Computed values

AlCs3F6 [No. 225] | PBE | calculated smallest valence-to-conduction band separation at the same k-point: 6.26 eV
In2ZnS4 [No. 36] | PBE | calculated smallest valence-to-conduction band separation at the same k-point: 0.91 eV; vs observed: In2ZnS4 (hexagonal, P63mc): band gap = 2.4 eV (powder, UV-vis diffuse reflectance)
ReClF3 [No. 129] | r²SCAN+rVV10 | calculated smallest valence-to-conduction band separation at the same k-point: 1.39 eV
K2C3O4F6 [C2/m] | PBE0 | calculated smallest valence-to-conduction band separation at the same k-point: 8.02 eV | ρ: 1.84 g cm⁻³ | signed distance to the hull of all other phases (positive above): 11 meV/atom
AuK2Sb [No. 63] | HSEsol | calculated smallest valence-to-conduction band separation at the same k-point: 1.50 eV | ρ: 4.96 g cm⁻³ | signed distance to the hull of all other phases (positive above): -40 meV/atom
TiBa2PoO6 [No. 146] | HSE06 | calculated smallest valence-to-conduction band separation at the same k-point: 3.45 eV
NbFeCl6 [No. 5] | r²SCAN+U | calculated smallest valence-to-conduction band separation at the same k-point: 0.65 eV
BaK2GeS4 [No. 9] | PBE | calculated smallest valence-to-conduction band separation at the same k-point: 2.62 eV
BaAsBr [No. 62] | PBE | calculated smallest valence-to-conduction band separation at the same k-point: 0.17 eV
BeLi2OF2 [No. 160] | PBE0 | calculated smallest valence-to-conduction band separation at the same k-point: 10.40 eV | ρ: 2.82 g cm⁻³ | signed distance to the hull of all other phases (positive above): 70 meV/atom
GaKI4 [No. 14] | HSEsol | calculated smallest valence-to-conduction band separation at the same k-point: 3.81 eV | ρ: 3.91 g cm⁻³ | signed distance to the hull of all other phases (positive above): -59 meV/atom
Fe2Ca7O10 [No. 164] | r²SCAN+U | calculated smallest valence-to-conduction band separation at the same k-point: 2.13 eV